Simulation summary

r2SCAN+SOC predicts that LaYV₂O₈ (I4̄m2) (at 3 GPa) has a volume of 14 Å³ per atom.

r²SCAN gives cubic potassium cesium antimonide a volume of 40 Å³ per atom.

r2SCAN+D3(BJ) predicts that CaBiS₂Br (C2/m) has a volume of 27 Å³ per atom.

CHGNet 0.3.0 (machine-learned potential) predicts that ZrTi₂O₆ (Cm) (at 7.5 GPa) has a volume of 11 Å³ per atom.

HSE06 predicts that Ba₂MnZn₂P₂O₂ (I4/mmm) has a volume of 19 Å³ per atom.

PET-OMAD-S (machine-learned potential) gives tetragonal lead titanium oxide (remark: doubtful: it relaxed to a cell whose proportions differ from the given one's by over 8%) a volume of 13 Å³ per atom. When it is measured, the volume is 12.68 Å³/atom (298 K, diffraction).

r²SCAN predicts that CdHg₂In₃Sb₃O₃ (Cm) has a volume of 30 Å³ per atom.

MACE-MPA-0 (machine-learned potential) predicts that Sr2Pb3GeSb3As (Cm) has a volume of 33 Å³ per atom.

PBEsol gives Ti₃RuCd₂ (P4/mmm) a volume of 17 Å³ per atom.

HSE06 predicts that lithium metastannate (Cmmm) has a volume of 10 Å³ per atom.

PBEsol gives SrCa₂In₃Bi₆ (C2/m) a volume of 29 Å³ per atom.

optB88-vdW predicts that Pd₃Au (Pmm2) has a volume of 16 Å³ per atom.

LDA predicts that ZnSe (P63/mmc) has a volume of 18 Å³ per atom. When ZnSe (F-43m) is measured, the volume is 22.76 Å³/atom (diffraction).

HSE12 gives Ta₃NbW₂ (P4/mmm) a volume of 17 Å³ per atom.

PBEsol gives La₂Ag₃AuSi₄ (C222) a volume of 19 Å³ per atom.

r²SCAN gives SnSi4C (Imm2) (at 8 GPa) a volume of 17 Å³ per atom.